compound  symmetry  method  remark  result  experiment
Co5Fe  P-3m1, No. 164  DFT-r2SCAN  -  max. atomic moment 2.97 μ_B; saturation magnetization 2.17 T; unsigned degree of spin polarisation at EF 65 %; energy gain of the FM state over the most stable alternative spin configuration 189 meV per magnetic atom  -
BiGdTe  P4/nmm, No. 129  DFT-r2SCAN  -  max. atomic moment 7.09 μ_B; saturation magnetization 0.00 T; unsigned degree of spin polarisation at EF 0.00 %; energy gain of the FM state over the most stable alternative spin configuration -7 meV per magnetic atom  -
Ga3Co4Ge  R3, No. 146  DFT-r2SCAN  -  max. atomic moment 0.98 μ_B; saturation magnetization 0.38 T; unsigned degree of spin polarisation at EF 72 %; energy gain of the FM state over the most stable alternative spin configuration 14 meV per magnetic atom  -
BiScCa  I4/mmm, No. 139  DFT-r2SCAN  the magnetic order is undecided  max. atomic moment 0.54 μ_B; saturation magnetization 0.10 T; unsigned degree of spin polarisation at EF 55 %; energy gain of the FM state over the most stable alternative spin configuration 1 meV per magnetic atom  -
PdGd2As2  P63/mmc, No. 194  DFT-r2SCAN  the magnetic order is undecided  max. atomic moment 7.04 μ_B; saturation magnetization 0.00 T; unsigned degree of spin polarisation at EF 0.00 %; energy gain of the FM state over the most stable alternative spin configuration -1 meV per magnetic atom  -
ZrFe3Ge2  Pmmn  DFT-r2SCAN  -  max. atomic moment 2.99 μ_B; saturation magnetization 0.81 T; unsigned degree of spin polarisation at EF 0.00 %; energy gain of the FM state over the most stable alternative spin configuration -31 meV per magnetic atom  -
TiMnSe4  P-3m1, No. 164  DFT-r2SCAN  the magnetic order is undecided  max. atomic moment 3.26 μ_B; saturation magnetization 0.25 T; unsigned degree of spin polarisation at EF 32 %; energy gain of the FM state over the most stable alternative spin configuration 0.0 meV per magnetic atom  -
pyrochlore Ru2Cd2O7  -  DFT-r2SCAN  -  max. atomic moment 1.34 μ_B; saturation magnetization 0.00 T; energy gain of the FM state over the most stable alternative spin configuration -129 meV per magnetic atom  -
CrB-type YCo  Cmcm  DFT-r2SCAN  -  max. atomic moment 1.48 μ_B; saturation magnetization 0.00 T; unsigned degree of spin polarisation at EF 0.00 %; energy gain of the FM state over the most stable alternative spin configuration -65 meV per magnetic atom  YCo (amorphous): saturation moment per atom 0.3 μB (film, 4.2 K)
GdCaSb  I4/mmm, No. 139  DFT-r2SCAN  -  max. atomic moment 7.57 μ_B; saturation magnetization 1.02 T; unsigned degree of spin polarisation at EF 29 %; energy gain of the FM state over the most stable alternative spin configuration 6 meV per magnetic atom  -
Mo2S3 (molybdenum sesquisulfide)  P21/m, No. 11  DFT-r2SCAN  the magnetic order is undecided  max. atomic moment 0.11 μ_B; saturation magnetization 0.02 T; unsigned degree of spin polarisation at EF 32 %; energy gain of the FM state over the most stable alternative spin configuration 4 meV per magnetic atom  -
LaCaN4  P4/mmm, No. 123  DFT-r2SCAN  -  max. atomic moment 0.19 μ_B; saturation magnetization 0.00 T; unsigned degree of spin polarisation at EF 0.00 %; energy gain of the FM state over the most stable alternative spin configuration -8 meV per magnetic atom  -
Bi3Ru3O11  Pn-3  DFT-r2SCAN  the magnetic order is undecided  max. atomic moment 0.71 μ_B; saturation magnetization 0.04 T; unsigned degree of spin polarisation at EF 41 %; energy gain of the FM state over the most stable alternative spin configuration -29 meV per magnetic atom  -
Ca3Cr2Si4O14  C2/c  DFT-r2SCAN  -  max. atomic moment 2.31 μ_B; saturation magnetization 0.00 T; energy gain of the FM state over the most stable alternative spin configuration -14 meV per magnetic atom  -
Mn3GeC  Pm-3m  DFT-r2SCAN  -  max. atomic moment 3.00 μ_B; saturation magnetization 0.00 T; unsigned degree of spin polarisation at EF 0.00 %; energy gain of the FM state over the most stable alternative spin configuration -57 meV per magnetic atom  -
CaFeOSe  Pnma  r2SCANh  -  max. atomic moment 3.14 μ_B; saturation magnetization 0.00 T; energy gain of the FM state over the most stable alternative spin configuration -90 meV per magnetic atom  CaFeOSe (Cmc21): ordered moment 3.52 μB (for Fe, 5 K, powder neutron diffraction)
Mn4Dy3CaSi4  P4mm, No. 99  DFT-r2SCAN  4f moments left out  max. atomic moment 3.60 μ_B; saturation magnetization 0.00 T; unsigned degree of spin polarisation at EF 0.00 %; energy gain of the FM state over the most stable alternative spin configuration -177 meV per magnetic atom  -
GaRu3Sr2  R-3m, No. 166  DFT-r2SCAN  the magnetic order is undecided  max. atomic moment 0.97 μ_B; saturation magnetization 0.27 T; unsigned degree of spin polarisation at EF 17 %; energy gain of the FM state over the most stable alternative spin configuration 2 meV per magnetic atom  -
VYbO3  P-1, No. 2  r2SCAN+U  -  max. atomic moment 1.41 μ_B; saturation magnetization 0.21 T; unsigned degree of spin polarisation at EF 100 %  VYbO3 (Pnma): ordered moment 1.37 μB (for V, 1.5 K, neutron powder diffraction)
Li5Fe3Sb2O10  P1  r2SCAN+U  the magnetic order is undecided  max. atomic moment 3.42 μ_B; saturation magnetization 0.23 T; energy gain of the FM state over the most stable alternative spin configuration -17 meV per magnetic atom  -
L12 PtNi3  Pm-3m, No. 221  DFT-r2SCAN  -  max. atomic moment 0.90 μ_B; saturation magnetization 0.70 T; unsigned degree of spin polarisation at EF 76 %; energy gain of the FM state over the most stable alternative spin configuration 82 meV per magnetic atom  saturation moment per atom 0.415 μB (Cu3Au type, 0 K, ordered state)
Ti4Fe6O15  P-1, No. 2  r2SCAN+U  -  max. atomic moment 3.89 μ_B; saturation magnetization 0.00 T; energy gain of the FM state over the most stable alternative spin configuration -84 meV per magnetic atom  -
Fe5B3  I4/mcm  DFT-r2SCAN  -  max. atomic moment 2.43 μ_B; saturation magnetization 1.89 T; unsigned degree of spin polarisation at EF 19 %; energy gain of the FM state over the most stable alternative spin configuration 103 meV per magnetic atom  -
Ni12Mn3Ta  Im-3m, No. 229  DFT-r2SCAN  -  max. atomic moment 3.64 μ_B; saturation magnetization 1.06 T; unsigned degree of spin polarisation at EF 24 %; energy gain of the FM state over the most stable alternative spin configuration 46 meV per magnetic atom  -